Simulation summary

When KIn₄ in I4/mmm is calculated with r2SCAN+rVV10, the theoretical band gap E_g is 0.00 eV.

When TmCo₆Si₄ in P6̄m2 is calculated with DFT-r2SCAN (remark: 4f moments left out; the magnetic order is undecided), the maximum local magnetic moment is 0.58 μB, the saturation magnetisation μ_0M_s is 0.00 T, the absolute spin polarisation at the Fermi level is 0.00 % and the energy of the lowest non-ferromagnetic order relative to the ferromagnetic state is -4 meV per magnetic atom.

When Ta₄MoS₁₀ in Cm is calculated with r2SCAN+rVV10, the E_exfol is 22.92 meV/Å^2.

When LuTa₃O₉ in P2₁/m is calculated with DFT-HSE06, the E_form is -3.12 eV/atom.

We ran DFT-HSE06 on MgZnSnO₄ in P4₃22 (carriers: electrons) and found that its smallest vertical energy difference, up to 5 eV, between the electron band and the next band near the conduction band edge in HSE06 is 2.43 eV.

We ran r2SCAN+rVV10 on 1T-TaTe₂ in P3̄m1 and found that its atomic volume is 27.5 Å3/atom. In the lab, TaTe2 (C2/m) shows a volume of 26.32 Å³/atom (diffraction).

We ran r2SCAN+U+rVV10 on Cs₃Mo₂Cl₉ in P6₃/mmc and found that its atomic volume is 29.2 Å3/atom. As measured, it has a volume of 29.37 Å³/atom (diffraction).

When K₂PbIn₂O₆ in Cmcm is calculated with DFT-r2SCAN, the density is 5.74 g/cm³, the ΔE vs. competing phases is -10 meV/atom and the atomization energy per atom is 4.02 eV/atom.

When La4Mg in I4/mmm is calculated with DFT-r2SCAN, the magnetic moment per atom is 0.13 μB/atom.

When the (1-10) surface of HfSn15H64 in P1 is calculated with r2SCAN+rVV10, the surface energy per unit area is 0.08 J/m2.

We ran DFT-r2SCAN on BaAu2In2 in Pnma and found that its density is 9.63 g/cm³, its ΔE vs. competing phases is -17 meV/atom, its atomization energy per atom is 3.39 eV/atom and its DOS(E_F) is 0.55 per eV per atom.

We ran r2SCAN+rVV10 on CdZn4S5 in P3m1 and found that its G is 29 GPa and its Young's modulus E is 77 GPa.